Simulation summary

We ran OFR2 on bytízite (Cu3SbSe3) and found that its a-axis length is 7.956 Å, its cell length b is 10.527 Å and its lattice constant c is 6.726 Å. In experiments on it, a = 7.987, b = 10.614, c = 6.837 Å (diffraction, on the paper's own axes).
We ran HSE on C15 HfZn2 in Fd-3m and found that its a-axis length is 7.364 Å. As measured, it has a = 7.32 Å (diffraction).
We ran MS2 on rock-salt SnTe in Fm-3m and found that its a-axis length is 6.344 Å. In experiments on it, a = 6.321 Å (rock salt, powder X-ray diffraction).
We ran r2SCANh on Ba2BiFeS5 in Pnma and found that its a-axis length is 12.221 Å, its cell length b is 8.920 Å and its lattice constant c is 8.986 Å. In experiments on Ba2BiFeS5 (Pnma), a = 12.096, b = 8.893, c = 8.824 Å (orthorhombic Pnma, powder, 300 K, synchrotron XRPD Rietveld, on the paper's own axes).
We ran PBE0 on xenotime terbium orthophosphate and found that its a-axis length is 6.941 Å and its lattice constant c is 6.033 Å. As measured, TbPO4 (I41/amd) has a = 6.932, c = 6.061 Å (xenotime, single crystal, single-crystal X-ray diffraction).
We ran r2SCAN+D3 on FeB-type lanthanum monosilicide and found that its a-axis length is 8.422 Å, its cell length b is 4.001 Å and its lattice constant c is 6.045 Å. Measurements on it find a = 8.38, b = 3.99, c = 6.02 Å (diffraction, on the paper's own axes).
When zircon-type scandium orthophosphate is calculated with r2SCAN+D3, the a-axis length is 6.566 Å and the lattice constant c is 5.785 Å. When ScPO4 (I41/amd) is measured, a = 6.578, c = 5.796 Å (tetragonal).
We ran rVV10 on cesium manganese tribromide in P63/mmc and found that its a-axis length is 7.581 Å and its lattice constant c is 6.407 Å. Experimentally, it has a = 7.618 Å (CsNiCl3 type).
When LuFe2O4 in R-3m is calculated with r2SCAN+rVV10, the a-axis length is 3.411 Å and the lattice constant c is 24.845 Å. Experimentally, it has a = 3.433 Å ((1,1)-type).
When chalcopyrite lithium indium telluride is calculated with MS2, the a-axis length is 6.473 Å and the lattice constant c is 12.655 Å. Experimentally, LiInTe2 (I-42d) has a = 6.419, c = 12.486 Å (tetragonal).
When rock-salt europium monosulfide is calculated with DFT-LDA, the a-axis length is 5.654 Å. Measurements on EuS (Fm-3m) find a = 5.968 Å.
When CrCl3 in C2/m is calculated with vdW-DF3-opt2, the a-axis length is 5.946 Å, the cell length b is 10.294 Å, the lattice constant c is 6.031 Å and the unit cell parameter beta is 108.61 degrees. In the lab, CrCl3 (C2/m) shows a = 5.958, b = 10.333, c = 6.11 Å (powder X-ray diffraction with Si standard, on the paper's own axes).
We ran RPBE on lithium triniobate in P21/c and found that its a-axis length is 7.694 Å, its cell length b is 5.104 Å, its lattice constant c is 15.717 Å and its unit cell parameter beta is 106.46 degrees. When it is measured, a = 7.456 Å (powder X-ray diffraction, on the paper's own axes).
We ran vdW-DF2 on Ba3Gd2P4S16 in Pbcn and found that its a-axis length is 19.767 Å, its cell length b is 10.579 Å and its lattice constant c is 13.062 Å. As measured, it has a = 19.127, b = 10.28, c = 12.648 Å (293 K, diffraction, on the paper's own axes).
We ran vdW-DF2 on EuCdGeSe4 in Ama2 and found that its a-axis length is 11.072 Å, its cell length b is 11.018 Å and its lattice constant c is 6.968 Å. In experiments on it, a = 10.752, b = 10.627, c = 6.674 Å (293 K, X-ray diffraction, on the paper's own axes).
When tin selenohypodiphosphate in P21/c is calculated with vdW-DF2 (remark: it relaxed far from the starting structure), the a-axis length is 7.295 Å, the cell length b is 7.893 Å, the lattice constant c is 12.536 Å and the unit cell parameter beta is 124.13 degrees. Experiment gives Sn2P2Se6 (P21/c) a = 6.808, b = 7.682, c = 11.667 Å (single crystal, 293 K, single-crystal X-ray diffraction, on the paper's own axes).